DFT results

HSE06 gives AuSn2Bi [C2/m] a V/N of 26.7 Å³ per atom.
PET-OMAD-S (machine-learned potential) predicts that In₂NaSbTe₂ [I-4m2] has a V/N of 36.9 Å³ per atom.
LDA gives CrTi₂ [Cmcm] a DOS within ~0.2 eV of E_F of 1.254 states/eV per atom.
HSE06 gives Al₃In₄Sb₆As [R3m] a theoretical bandgap energy of 0.20 eV.
PBEsol gives NbLaSr₂O₆ [C2/m] a V/N of 14.9 Å³ per atom.
HSE06 gives Ba3Sr3P3ICl2 [Cm] (-3.6% biaxial strain in the (001) plane, other dimensions held) a theoretical E_g (direct) of 1.946 eV, a strain energy per atom of 22.90 meV/atom and a mean in-plane normal stress in the tension-positive convention of -3.154 GPa.
r2SCAN predicts that PdScP [F-43m] has a mass density of 5.671 g/cm³, an average nearest-neighbour interatomic distance of 2.588 Å, an a-axis length of 5.978 Å and a mean bond length between the P site and its 4 nearest neighbours of 2.588 Å.
MACE-MPA-0 (machine-learned potential) predicts that zircon-type ScVO4 [I41/amd] (at 2 GPa) (remark: without LO-TO splitting) has a highest optical phonon frequency at Γ of 910 1/cm. Experiment gives ScVO4 (I41/amd) at ambient pressure a highest zone-centre phonon of 914.2 cm⁻¹ (powder, Raman).